formula, space group, theory, computed least direct gap [eV], observed
orthorhombic SrPbO₃, Pnma, DFT-HSE06, 1.38, band gap = 1.76 eV (optical)
RbBiF₆, R-3, DFT-HSE06, 5.41, -